Q: What does r²SCAN give for DyZr3N2 [#38]?
A: The mean atomic volume is 17 Å³ per atom.

Q: What does r²SCAN give for the (312) face of Ta6ReAu [#200]?
A: The work function Φ is 4.1 eV.

Q: What does the RPA on the bulk modulus (on r²SCAN's orbitals) give for MgPd3Au [#15]?
A: The random phase approximation (RPA) bulk modulus B is 152 GPa.

Task: estimate the r²SCAN result for ordered RhCd0.5Zn0.5 [#225].
Answer: modulus of rigidity (G) 56 GPa and elastic modulus 152 GPa

Q: What does HSE06 give for Ba2Ni2PdO5 [#119]?
A: The calculated minimum direct band gap is 2.43 eV.

Task: estimate the r²SCAN+rVV10 result for Zn2SnAs2Te [#156].
Answer: magnetic moment 0.0 μ_B/atom

Q: What does r²SCAN+U give for Ba2Fe6O11 [#174]?
A: The μ₀M (noncollinearity allowed) is 0.00 T and the net magnetisation per magnetic atom with non-collinear spins allowed is 0.00 μ_B.

Q: What does r²SCAN give for MnNi4Be2Ga [P4/mmm]?
A: The mean atomic volume is 11 Å³ per atom.

Task: estimate the r²SCAN result for Ba2Mn2O5 [#5].
Answer: largest site-resolved magnetic moment 3.12 μ_B and lowest energy among non-FM spin configurations, referenced to FM -81 meV per magnetic atom

Q: What does r²SCAN give for DyFe4Al8 [I4/mmm] (remark: 4f moments left out)?
A: The magnetic moment is 0.5 μ_B/atom.

Q: What does r²SCAN give for Cr2CoGa [#123]?
A: The ΔE_f is -0.1 eV atom⁻¹.

Task: estimate the r²SCAN+U+rVV10 result for MnFe2O4 (manganous ferrite) [#164].
Answer: mean atomic volume 11 Å³ per atom
When MnFe2O4 (Fd-3m) is measured, the volume is 10.96 Å³/atom (diffraction).

Task: estimate the r²SCAN result for InWO3 [P-1] (no spin).
Answer: density 7.10 g/cm^3, atomization energy per atom 5.61 eV atom⁻¹ and density of states at the Fermi level 0.255 per eV per atom

Task: estimate the r²SCAN+rVV10 result for NiIn2Sb3 [#36].
Answer: ΔE_f -0.2 eV atom⁻¹

Task: estimate the PBEsol+DMFT at 600 K with a fixed double counting result for ScHf4CoPd14 [#83] (double counting: fixed, bands: pbesol, kelvin: 600).
Answer: magnetic-ion contribution to the states at the poorer edge of the DMFT gap (0 if there is no gap or a wide band sets it) 0.00 %

Q: What does r²SCAN give for CaFeIn3O4 [#8]?
A: The mean atomic volume is 14 Å³ per atom.

Q: What does r²SCAN give for Hf3V8Cr [#156]?
A: The calculated band gap E_g is 0.0 eV.

Q: What does r²SCAN give for SrAl3Ge2 [#10]?
A: The density is 3.92 g/cm^3, the energy above the lowest-energy combination of other phases is 51 meV atom⁻¹, the atomization energy per atom is 3.75 eV atom⁻¹ and the density of states at the Fermi level is 0.13 per eV per atom.

Task: estimate the HSE06 result for BiNbO4 (bismuth orthoniobate) [#198].
Answer: calculated minimum direct band gap 5.61 eV and bandgap calculated with spin–orbit coupling (SOC) 4.86 eV
Experiment gives BiNbO4 (phase not stated) a band gap of 3.5 eV. Experiment gives BiNbO4 (P-1) an optical gap of 3.36 eV (at an unstated temperature, by diffuse reflectance, on a polycrystal).

Task: estimate the a learned potential, on a structure that the potential relaxed and DFT didn't result for CaV2O6 (calcium metavanadate) [#63].
Answer: equilibrium volume V_0 from ML force field relaxation only (no DFT relaxation) 15.19 Å³ per atom, MLIP formation energy (MLIP-relaxed structure, no DFT relaxation) -2.668 eV atom⁻¹ and ML-potential decomposition energy (negative if stable, structure relaxed by the potential and not by DFT) 47 meV atom⁻¹
Measurements on CaV2O6 (C2/m) find a formation enthalpy of -2329.3 kJ/mol, or -2.6824 eV/atom (single crystal, 298 K).

Q: What does r²SCAN give for Ba4Ni2O7 [#12]?
A: The magnetic moment is 0.1 μ_B/atom.

Task: estimate the r²SCAN result for the (311) face of ordered In0.125Ga0.875As [#216].
Answer: surface energy per unit area 0.8 J m-2

Task: estimate the r²SCAN+U result for Sr2BiFeO6 [#12].
Answer: calculated minimum direct band gap 1.18 eV

Task: estimate the r²SCAN result for Al2CO (aluminium monoxycarbide) [#166].
Answer: magnetic moment 0.0 μ_B/atom

Q: What does HSE06 give for Zn2NiO3 [#164]?
A: The calculated minimum direct band gap is 3.02 eV, the density is 6.88 g/cm^3 and the energy above the lowest-energy combination of other phases is 96 meV atom⁻¹.

Q: What does r²SCANh give for Be7B2C3 [#160]?
A: The mean atomic volume is 7 Å³ per atom.

Q: What does r²SCAN give for ZrPt3Si [#63]?
A: The ΔE_f is -1.0 eV atom⁻¹.

Task: estimate the r²SCAN+rVV10 result for Cs3Eu2Cl9 [#164] (remark: the magnetic order is undecided).
Answer: magnetic moment 0.9 μ_B/atom

Task: estimate the r²SCAN+rVV10 result for BaSe (barium monoselenide) [#71].
Answer: magnetic moment 0.0 μ_B/atom

Task: estimate the r²SCAN result for NiIn4C2 [#147].
Answer: density 6.64 g/cm^3, energy above the lowest-energy combination of other phases 35 meV atom⁻¹ and density of states at the Fermi level 0.30 per eV per atom

Q: What does r²SCAN give for the (201) face of YRhSb [#62]?
A: The work function Φ is 3.5 eV.

Task: estimate the r²SCAN result for the (201) surface of TcNiSi2 [P21] (no spin).
Answer: work function Φ 4.9 eV